Crystal, Symmetry, Case, Method, Remark, Result, experiment
ScAlN2, C2/m, -, GGA-PBEsol, -, electron effective mass 0.34 electron masses, -
CdZnSe2, P-4m2, -, r2SCAN+D3(BJ)-ATM, -, volume 25.3 Å³ per atom, -
ordered Ti₀.₅Zr₀.₅C, "P4/mmm, tetragonal", in the HfZrC₂ lattice, GGA-PBE, -, density of states within about 0.2 eV of the Fermi level 0.162 states/eV per atom; mean Fermi velocity 4.777 10⁵ m/s, -
TiNb₂TaO₈, "Pm, monoclinic", "(010) biaxial strain, ε = +0.8%", GGA-PBEsol, -, "density of states within about 0.4 eV of the Fermi level 0.485 states/eV per atom; energy relative to the unstrained cell 1.473 meV/atom; mean in-plane stress, positive in tension 2.853 GPa", -
WNbO₄, "Cmmm, orthorhombic", -, GGA-PBEsol, doubtful: it includes the strain energy of another functional's geometry, formation energy -2.26 eV per atom, -
orthorhombic tridymite (silica), "C222₁, orthorhombic", "(001) biaxial strain, ε = +1%", GGA-PBE, -, theoretical smallest direct gap 5.504 eV, "unstrained SiO2 (P42/mnm): optical gap = 8.75 eV (single crystal, 290 K, optical absorption threshold)"
ordered ScGe₀.₅Si₀.₅, "Amm2, orthorhombic", "(001) biaxial strain, ε = -0.5%", r2SCAN meta-GGA, -, density of states within about 0.2 eV of the Fermi level 0.450 states/eV per atom; mean Fermi velocity 4.871 10⁵ m/s, -
κ-Hf₉W₄Fe, -, -, GGA-PBE, -, formation energy -0.11 eV per atom, -
RbZrFeAs2, I-4m2, spins ferromagnetic, DFT-LDA, doubtful: it includes the strain energy of another functional's geometry, formation energy -0.48 eV per atom, -
CoPt₂Ni, "Pmmm, orthorhombic", "+3% biaxial strain parallel to (100), zero out-of-plane strain", GGA-PBEsol, -, magnetic moment 0.83 μB per atom, -
sphalerite zinc telluride, -, -, SCAN, -, volume 28.2 Å³ per atom, volume = 28.22 Å³/atom (diffraction)
BaSr2Hf3O9, P-3m1, -, GGA-PBEsol, doubtful, formation energy -3.39 eV per atom, -
antifluorite Na2S, Fm-3m, +0.8% biaxial strain in the (001) plane, r2SCAN meta-GGA, -, volume 23.0 Å³ per atom, unstrained Na2S (Fm-3m): volume = 23.39 Å³/atom (diffraction)
ruthenium tetroxide, "C2/c, monoclinic", +0.8% uniaxial strain parallel to [001], HSE06@PBE, -, theoretical smallest direct gap 3.786 eV, -
h-boron nitride, "P6₃/mmc, hexagonal", "(0001) biaxial strain, ε = -3%", rev-vdW-DF2, -, theoretical smallest direct gap 3.766 eV, "BN (hexagonal (layered), P63/mmc): smallest direct gap = 6.42 eV (film, 300 K, photocurrent excitation spectroscopy)"
D03-ordered triiron aluminide, -, at 2.5 gigapascals, MEAM (force field), -, lowest optical phonon at the zone centre (negative if imaginary) 238.5 cm⁻¹, -
Fe₅Co₈C₄, "Cmmm, orthorhombic", -, GGA-PBE, -, magnetic moment 1.25 μB per atom, -
LiMgGa₂Ge₂, "P3m1, trigonal", -, AM05, -, density of states within about 0.2 eV of the Fermi level 0.291 states/eV per atom, -
MoCoNi₂, "Pmmm, orthorhombic", -, GGA-PBEsol, not the ground state, formation energy 0.05 eV per atom, -
PbSnSSe, Pmm2, -3% uniaxial strain along [001], GGA-PBEsol, -, theoretical band gap 0.00 eV, -
O3-lithium nickel oxide, -, -, PW91, -, density of states within about 0.2 eV of the Fermi level 0.609 states/eV per atom; mean Fermi velocity 1.580 10⁵ m/s; spin polarisation near the Fermi level 100 %; largest spin moment on one atom 0.797 μB, -
L11 PtCu, R-3m, -1% biaxial strain in the (0001) plane, DFT-LDA, -, "mean Fermi velocity 7.997 10⁵ m/s; energy relative to the unstrained cell 4.258 meV/atom; mean in-plane stress, positive in tension -4.841 GPa", -
hexaiododisilane, "C2/m, monoclinic", -, HSE06@PBE, -, theoretical band gap 3.58 eV, -
AgGaSeS, "I2₁2₁2₁, orthorhombic", "(001) biaxial strain, ε = -3%", r2SCAN meta-GGA, -, "hole mass (harmonic mean over directions) 0.450 m_e; energy relative to the unstrained cell 8.119 meV/atom; mean in-plane stress, positive in tension -1.849 GPa", -
CrGaS₂Cl₂, -, two-dimensional (2D) nanosheet, GGA-PBEsol, doubtful, electron affinity 5.72 eV, -
FeNiSi₂, "Pmn2₁, orthorhombic", "(001) biaxial strain, ε = -1.5%", PET-OMat-S (machine-learned potential), -, volume 11.7 Å³ per atom, -
CuAu-ordered GaAlAs2, P-4m2, -2% biaxial strain in the (001) plane, HSE06@PBE, "doubtful: the step to a band edge, which was taken from another method's bands, may not hold here", theoretical band gap 1.62 eV, -
ordered Ge₀.₁₂₅Si₀.₈₇₅C, "R3m, rhombohedral", -, rSCAN, -, hole mass (harmonic mean over directions) 0.601 m_e, -
4H-gold, -, +1.5% uniaxial strain parallel to [0001], EAM (force field), -, "energy relative to the unstrained cell 1.308 meV/atom; uniaxial stress, positive in tension 1.637 GPa", -
ordered GeSe₀.₅Te₀.₅, "P4/mmm, tetragonal", -, GGA-PBEsol, -, elastic constant C44 28.32 GPa; Poisson's ratio (Hill average) 0.197; longitudinal speed of sound in a polycrystal 4.478 km/s; transverse speed of sound in a polycrystal 2.752 km/s; elastic Debye temperature 315.3 K, -
BaSeTe, "Cc, monoclinic", -, MACE-MPA-0 (machine-learned potential), without LO-TO splitting, highest zone-center phonon 162 cm⁻¹, -
TiMoN, I-4m2, +1.6% biaxial strain in the (001) plane, LAK, -, density of states within about 0.2 eV of the Fermi level 0.500 states/eV per atom, -